Crystal & Space group & Case & Functional & Volume [Å³/atom] & experiment \\
\hline
Al$_{4}$HfZrC$_{5}$ & No. 160 & +0.75% uniaxial deformation along [11-20] & MACE-MPA-0 (machine-learned potential) & 12.1 & - \\
NbW2C3 & P3m1 & P3m1 order with 17% unlike pairs & DFT-r2SCAN & 13.1 & - \\
GaAl$_{2}$N$_{3}$ & No. 164 & biaxially strained by +3.6% in the (10-10) plane & DFT (LDA) & 9.0 & - \\
zirconium carbide & No. 194 & pressure: 10 GPa & DFT-r2SCAN & 12.5 & ZrC (Fm-3m) at ambient pressure: volume 12.98 Å³/atom (298 K, diffraction) \\
BC8 germanium & - & - & GFN1-xTB (tight binding) & 22.6 & Ge (Fd-3m): volume 22.63 Å³/atom (diffraction) \\
Ce$_{2}$GaSb$_{4}$As & No. 107 & - & DFT-PBEsol & 23.7 & - \\
RhCu$_{2}$ & No. 164 & - & PET-OMat-S (machine-learned potential) & 12.8 & - \\
breithauptite (nickel antimonide) & - & - & DFT-r2SCAN & 17.1 & volume 17.22 Å³/atom (diffraction) \\
LaBiN2Br2 & Pmm2 & - & PBE+D3(BJ) & 25.6 & - \\
Cd2Ge & Fm-3m & - & revTPSS & 22.1 & - \\
NaTlZn$_{2}$H$_{6}$ & No. 123 & pressure: 5 GPa & PET-OMat-S (machine-learned potential) & 10.2 & - \\
Ba2SnTiO6 & P4/mmm & - & rigid-ion Morse (force field) & 13.4 & - \\